DFT results

PBE0 gives GdBi2O4Cl in P4/mmm ((001) in-plane biaxial strain of -3%) a largest atomic spin magnetic moment of 6.890 Bohr magnetons, an E(ε) − E(0) of 25.00 meV per atom and a mean in-plane stress (negative in compression) of -8.115 GPa. In experiments on unstrained PtMn (P4/mmm), the ordered moment is 4.3 μB (for Mn, neutron diffraction). MS-PBEl gives L10 PtMn ((100) in-plane biaxial strain of +1%) a largest atomic spin magnetic moment of 3.829 Bohr magnetons. DFT (PBEsol) gives FeCuO3 in R-3 a largest atomic spin magnetic moment of 1.742 Bohr magnetons. hybrid DFT (HSE06) gives MnTiCl6 in R-3 a largest atomic spin magnetic moment of 4.573 Bohr magnetons and a median optical transition energy E_med of 7.290 eV. DFT (PBEsol) gives Mn2InAl in P4/mmm (remark: doubtful: the cells may differ in a second way, such as a distortion that only some of them made, so their differences needn't come from the stated change) a largest atomic spin magnetic moment of 2.486 Bohr magnetons. vdW-DF-cx predicts that CuSnGeO5 in C2/c (cell parameters taken from CdSnGeO5) has a largest atomic spin magnetic moment of 0.559 Bohr magnetons. rSCAN predicts that MnPdSeS3 in Cm (uniaxially strained by +0.8% along [010]) has a largest atomic spin magnetic moment of 3.199 Bohr magnetons. hybrid DFT (HSE06) gives La4Ni3PtO10 in P-1 (biaxially strained by -3% in the (001) plane, cell otherwise fixed) a largest atomic spin magnetic moment of 1.704 Bohr magnetons, an E(ε) − E(0) of 25.20 meV per atom and a mean in-plane stress (negative in compression) of -10.61 GPa. Measurements on FeSO4 (orthorhombic, Cmcm) find an ordered moment of 4.1 μB (for Fe, 4.2 K). WC predicts that FeSO4 in C2/c has a largest atomic spin magnetic moment of 3.496 Bohr magnetons. hybrid DFT (HSE06) predicts that CrMoS4Cl in P4/nmm has a largest atomic spin magnetic moment of 2.855 Bohr magnetons. PBEsol+SOC gives MnSn2O2Cl2 in C2/m (FM configuration) a largest atomic spin magnetic moment of 4.377 Bohr magnetons and a maximum absolute site-resolved orbital moment m_orb of 0.002 Bohr magnetons. N12-SX predicts that Cs2FeBrF6 in I4/mmm (antiferromagnetic order between adjacent (110) planes) has a largest atomic spin magnetic moment of 4.237 Bohr magnetons. GAM gives BaVCl6 in R-3 a largest atomic spin magnetic moment of 1.252 Bohr magnetons. hybrid DFT (HSE06) gives KU2Te6 in Immm a largest atomic spin magnetic moment of 2.048 Bohr magnetons. HSEsol predicts that K2MnI6 in Fm-3m has a largest atomic spin magnetic moment of 4.029 Bohr magnetons. hybrid DFT (HSE06) gives CoPtO3 in Cmmm a largest atomic spin magnetic moment of 2.740 Bohr magnetons. hybrid DFT (HSE06) predicts that U3ReO12 in Im-3m ((110) in-plane biaxial strain of +0.75%) has a largest atomic spin magnetic moment of 0.298 Bohr magnetons. hybrid DFT (HSE06) predicts that MnCoPtAu6 in Cm has a largest atomic spin magnetic moment of 4.504 Bohr magnetons. r2SCAN+D3(BJ) predicts that C10H2CuF12O4 in P-1 (external pressure of 3 GPa) has a largest atomic spin magnetic moment of 0.660 Bohr magnetons. mBJ gives monoclinic FeNbO4 in P2/c ((001) in-plane biaxial strain of -1%) a largest atomic spin magnetic moment of 4.159 Bohr magnetons. mTASK gives Mn2NiO8 in P-3 (up-up-down spin configuration) a largest atomic spin magnetic moment of 1.511 Bohr magnetons. hybrid DFT (HSE06) gives Cs3RbIr2Cl2Br10 in Pmm2 (external pressure of 8 GPa) (remark: doubtful: the run may have ended in a false, metastable or unconverged electronic or spin state) a largest atomic spin magnetic moment of 0.000 Bohr magnetons. DFT (PBEsol) predicts that WCoPt2 in I4/mmm (antiferromagnetic order between adjacent (101) planes) has a largest atomic spin magnetic moment of 0.640 Bohr magnetons and an E − E(FM start) of 0.22 meV per Co atom. TASK predicts that MgNiSn2O6 in R3 (spin-polarized, FM) has a largest atomic spin magnetic moment of 1.712 Bohr magnetons. MS1 gives FePdSe4 in C2/m (FM configuration) a largest atomic spin magnetic moment of 1.158 Bohr magnetons. DFT (r2SCAN) gives Sr2CuF6 in Cmce (+1% uniaxial strain along [100], other dimensions held) a largest atomic spin magnetic moment of 0.750 Bohr magnetons, an E(ε) − E(0) of 0.352 meV per atom and an applied uniaxial stress (σ > 0 for tension) of 1.370 GPa. DFT (r2SCAN) gives VHf2NbO8 in Cmm2 a largest atomic spin magnetic moment of 1.813 Bohr magnetons. In experiments on unstrained CuMnO2 (triclinic, magnetically ordered, P-1), the ordered moment is 3.05 μB (powder, for Mn, earlier neutron diffraction). MS0 predicts that CuMnO2 in P-1 (uniaxially strained by +2% along [100]) has a largest atomic spin magnetic moment of 3.673 Bohr magnetons. As measured, NiTiO3 (ilmenite, R-3) has an ordered moment of 2.25 μB (for Ni). vdW-DF2 gives NiTiO3 in R32 (ordered R32 structure with 88% unlike-atom pairs) (remark: not the ground state) a largest atomic spin magnetic moment of 1.510 Bohr magnetons. Measurements on unstrained LaFeO3 (orthorhombic perovskite, Pnma) find an ordered moment of 4.4 μB (for Fe, neutron diffraction). hybrid DFT (HSE06) gives LaFeO3 in Imma (biaxially strained by +1.6% in the (001) plane, cell otherwise fixed) a largest atomic spin magnetic moment of 4.200 Bohr magnetons, an E(ε) − E(0) of 7.249 meV per atom and a mean in-plane stress (negative in compression) of 5.705 GPa. Experiment gives H2NiO2 (beta, brucite type, P-3m1) an ordered moment of 2 μB (powder, for Ni, neutron diffraction). DFT (LDA) gives H2NiO2 in C2/m a largest atomic spin magnetic moment of 1.528 Bohr magnetons. r2SCAN+rVV10 predicts that ZrCrSb in Pnma (uniaxial [010] strain of +1.6%, laterally clamped) has a largest atomic spin magnetic moment of 3.444 Bohr magnetons, an E(ε) − E(0) of 2.793 meV per atom and an applied uniaxial stress (σ > 0 for tension) of 2.804 GPa.